Simulation summary

lanthanum oxide iodide (LaOI) (P4/nmm, #129) by GW (G₀W₀@PBE) => calculated minimum vertical band gap 5.417 eV [experiment: band gap 4.82 eV (powder, diffuse reflectance)]
KCaZrTaO6 (F-43m), at 6 GPa by HSE06@PBE => calculated minimum vertical band gap 4.673 eV